TiMo₃N₄ in P2/m; BLYP; DOS near EF (about ±0.2 eV): 0.489 states/eV per atom
Ti₃Se₄ in C2/m, applied [001]–[010] shear of +4.5%; PBEsol; DOS near EF (about ±0.2 eV): 0.844 states/eV per atom; maximum atom-resolved spin moment: 0.000 μB; E_strain: 5.965 meV/atom; shear stress τ: 2.270 GPa
Mg₂PbP₂ in P4̄m2; rSCAN; DOS near EF (about ±0.2 eV): 0.339 states/eV per atom
Cu₃Sn in P6₃/mmc, +3% uniaxial strain parallel to [11̄00]; LDA; DOS near EF (about ±0.2 eV): 0.265 states/eV per atom; longitudinal stress in uniaxial tension (+) or compression (−): 2.451 GPa
B2 MgAu in Pm-3m, at 10 GPa; PBEsol; DOS near EF (about ±0.2 eV): 0.265 states/eV per atom; mean magnitude of the group velocity on the Fermi surface: 13.63 10⁵ m/s; melting point: 1982 K; vs experimental value: MgAu (Pm-3m) at ambient pressure: melting point 1423 K
MoCr₆Co in P6̄m2; PBEsol; DOS near EF (about ±0.2 eV): 1.673 states/eV per atom
Sn₂Ge₃Si₃ in Cm, +1% uniaxial strain parallel to [100]; r²SCAN; DOS near EF (about ±0.2 eV): 0.020 states/eV per atom
V₂Zr₂C₃N in R3̄m; PBEsol; DOS near EF (about ±0.2 eV): 0.523 states/eV per atom
B11 TiAg in P4/nmm; vdW-DF2 (remark: doubtful); DOS near EF (about ±0.2 eV): 0.547 states/eV per atom; mean magnitude of the group velocity on the Fermi surface: 3.332 10⁵ m/s
MnFe₂ in P3̄m1, (0001) in-plane biaxial strain of +1.5%; WC; DOS near EF (about ±0.2 eV): 1.274 states/eV per atom; mean magnitude of the group velocity on the Fermi surface: 2.700 10⁵ m/s; spin polarization ratio near the Fermi energy: 51.61 %; maximum atom-resolved spin moment: 2.117 μB
B₃N₂Sb in P3m1; LDA; DOS near EF (about ±0.2 eV): 0.169 states/eV per atom
Ta₂AsP in Imm2, (001) in-plane biaxial strain of -1.5%; LDA; DOS near EF (about ±0.2 eV): 0.140 states/eV per atom
KLaNb₂O₆ in P4/mmm, applied [001]–[100] shear of +1.8%; PBE; DOS near EF (about ±0.2 eV): 0.297 states/eV per atom; E_strain: 0.826 meV/atom; shear stress τ: 1.122 GPa
TiCoGa₅ in P4/mmm, at a pressure of 6 GPa; PBEsol; DOS near EF (about ±0.2 eV): 0.396 states/eV per atom
PtNi3 in Pm-3m, on the lattice of MnNi3; PBEsol; DOS near EF (about ±0.2 eV): 1.627 states/eV per atom; spin polarization ratio near the Fermi energy: -49.28 %; maximum atom-resolved spin moment: 0.510 μB
TaNbC₂ in P6̄m2, (112̄0) in-plane biaxial strain of +2.4%; PBE; DOS near EF (about ±0.2 eV): 0.875 states/eV per atom; mean magnitude of the group velocity on the Fermi surface: 3.234 10⁵ m/s; E_strain: 25.41 meV/atom; mean in-plane normal stress in the tension-positive convention: 14.04 GPa
Y₃PbC in Pm3̄m; PBE; DOS near EF (about ±0.2 eV): 0.468 states/eV per atom; VRH shear modulus G: 59.27 GPa; Hill Young's modulus EH: 141.8 GPa; C11: 168.1 GPa; C12: 32.73 GPa; C44: 54.23 GPa
Cd₇Sn in P4/mmm; MS2; DOS near EF (about ±0.2 eV): 0.368 states/eV per atom
B2NSb in R3m; PBEsol; DOS near EF (about ±0.2 eV): 0.198 states/eV per atom; mean magnitude of the group velocity on the Fermi surface: 4.308 10⁵ m/s
Sn2CGe in P3m1; SCAN; DOS near EF (about ±0.2 eV): 0.211 states/eV per atom
Ga₃Al₂N₃As₂ in R3m; LDA; DOS near EF (about ±0.2 eV): 0.185 states/eV per atom
Th₂SbN₂ in I4/mmm, (001) in-plane biaxial strain of -2%; PBEsol; DOS near EF (about ±0.2 eV): 0.189 states/eV per atom; E_strain: 10.72 meV/atom; mean in-plane normal stress in the tension-positive convention: -3.994 GPa
ZrCu₂Hg in Fm3̄m; WC; DOS near EF (about ±0.2 eV): 0.332 states/eV per atom; mean magnitude of the group velocity on the Fermi surface: 5.640 10⁵ m/s
NbPtSe4 in P2/m, on the lattice of VPtSe4; PBE+D3(BJ); DOS near EF (about ±0.2 eV): 0.631 states/eV per atom
HfNbO₄ in P4̄m2, at a pressure of 5 GPa; revPBE; DOS near EF (about ±0.2 eV): 0.649 states/eV per atom
SrAl₂ in Fd3̄m, lattice fixed to that of CaAl₂; r²SCAN; DOS near EF (about ±0.2 eV): 0.414 states/eV per atom
monoclinic CoGe, applied [010]–[100] shear of +3%; PBE; DOS near EF (about ±0.2 eV): 0.593 states/eV per atom; E_strain: 3.648 meV/atom; shear stress τ: 2.866 GPa
InGaSe₂Te in R3m; PBEsol; DOS near EF (about ±0.2 eV): 0.243 states/eV per atom
TiVO4 in Cmmm, -1% uniaxial strain along [001]; PBEsol; DOS near EF (about ±0.2 eV): 0.442 states/eV per atom; spin polarization ratio near the Fermi energy: 95.20 %; maximum atom-resolved spin moment: 0.729 μB; E_strain: 1.256 meV/atom; longitudinal stress in uniaxial tension (+) or compression (−): -4.026 GPa
WSnSe₄ in P3m1, lattice fixed to that of WSnS₄; r²SCAN; DOS near EF (about ±0.2 eV): 0.184 states/eV per atom
CdSnAs₂ in R3m, lattice fixed to that of CdSnP₂; PBEsol; DOS near EF (about ±0.2 eV): 0.151 states/eV per atom; mean magnitude of the group velocity on the Fermi surface: 4.663 10⁵ m/s
WRuIrCo in Pmmm; r²SCAN; DOS near EF (about ±0.2 eV): 0.443 states/eV per atom; mean magnitude of the group velocity on the Fermi surface: 5.166 10⁵ m/s